Calculated properties

formula & space group & system & method & calculated band gap [eV] & experiment \\
\hline
Sr5Mg & P-6m2 & - & DFT-PBEsol & 0.00 & - \\
SiGeO4 & P1 & - & DFT-HSE06 & 6.41 & - \\
niobium tungsten boride NbWB & Cmcm, #63 & - & optB86b-vdW & 0.00 & - \\
AcHgO$_{6}$I & P312, #149 & +2% equibiaxial strain in (10$\bar{1}$0) & DD-RSH-CAM & 4.62 & - \\
chalcopyrite silver aluminum selenide & - & - & DFT-HSE06 & 2.33 & band gap 2.7 eV (powder, diffuse reflectance) \\
ordered Cd$_{0.5}$Zn$_{0.5}$S & P$\bar{4}$m2, #115 & at 1 GPa & optPBE-vdW & 1.36 & - \\
MgTe & Cmc21 & - & RS-DDH & 3.69 & MgTe (F-43m): band gap 3.67 eV (2 K) \\
Mo2TiS5Se & Cm & on the lattice of Hf2TiS5Se & rVV10 & 0.00 & - \\
ZrTaAg & P4/nmm & - & HSEsol & 0.00 & - \\
ordered In$_{0.75}$Al$_{0.25}$As & R3m, #160 & - & GW (G0W0@r2SCAN) & 0.87 & - \\
francium gold copper selenide FrAu$_{2}$CuSe$_{2}$ & C2/m, #12 & uniaxially strained by +2% along [010], zero transverse strain & DFT-PBEsol & 1.15 & - \\
Ru-Al compound Ru$_{7}$Al & Fm$\bar{3}$m, #225 & - & optB88-vdW & 0.00 & - \\
Zr2Ni2GeSi & P4mm & - & DFT-PBEsol & 0.00 & - \\
C15 TaV2 & Fd-3m & -1.6% biaxial strain in the (111) plane & DFT-HSE06 & 0.00 & unstrained TaV2 (C-15, Fd-3m): band gap 0 eV (a metal, no gap) \\
Y-Ru-Au compound Y$_{3}$Ru$_{2}$Au & P4/mmm, #123 & uniaxial strain ∥ [100]: -1.5% & DFT-r2SCAN & 0.00 & - \\
sodium strontium aluminum hydride NaSrAlH$_{6}$ & F$\bar{4}$3m, #216 & - & DD-r2SCANH & 4.88 & - \\
lithium silver sulfide LiAgS & Cmme, #67 & - & DFT-HSE06 & 2.64 & - \\
strontium lanthanum silver selenide SrLaAgSe$_{3}$ & Cmcm, #63 & - & PBE0 & 2.93 & - \\
ordered Mg$_{0.5}$Cd$_{0.5}$O & R3m, #160 & at 4 GPa & evGW@r2SCAN & 2.80 & - \\
Ti-Cu compound TiCu$_{3}$ & Fm$\bar{3}$m, #225 & fixed VCu$_{3}$ cell & DFT-HSE06 & 0.00 & - \\
Nb-Ir-Ni compound Nb$_{3}$IrNi$_{2}$ & P4/mmm, #123 & fixed Nb$_{3}$IrPt$_{2}$ cell & DFT-HSE06 & 0.00 & - \\
radium zirconium tin oxide Ra$_{2}$ZrSnO$_{6}$ & Fm$\bar{3}$m, #225 & - & DFT (LDA) & 4.08 & - \\
Mg-Ru-Al compound MgRu$_{2}$Al$_{3}$ & P4/mmm, #123 & - & r2SCAN+rVV10 & 0.00 & - \\
V$_{3}$MoSe$_{2}$Te$_{6}$ & P3m1, #156 & - & DFT-HSE06 & 0.00 & - \\
calcium metaphosphate & C2/m, #12 & - & optB86b-vdW & 5.01 & - \\
Hf-W-Pt compound Hf$_{2}$WPt & Fm$\bar{3}$m, #225 & - & HSEsol & 0.00 & - \\
diyttrium carbide electride & - & [11$\bar{2}$0]–[1$\bar{1}$00] shear strain: +3% & HISS & 0.00 & unstrained Y2C (R-3m): band gap 0 eV (metallic, no gap) \\
barium silver phosphide BaAg$_{2}$P$_{4}$ & Fddd, #70 & - & DFT-HSE06 & 0.36 & - \\
Zr2PdZn3In2 & P-4m2 & - & DFT-PBEsol & 0.00 & - \\
indium manganese zinc fluoride In$_{2}$MnZnF$_{6}$ & Fm$\bar{3}$m, #225 & -2% equibiaxial strain in (110) & r2SCAN+rVV10 & 2.22 & - \\
lanthanum indium fluoride LaInF$_{6}$ & Fm$\bar{3}$m, #225 & - & DSH+SOC & 12.21 & - \\
AlB2-type VB2 & P6/mmm & - & N12 & 0.00 & band gap 0 eV (a metal, no gap) \\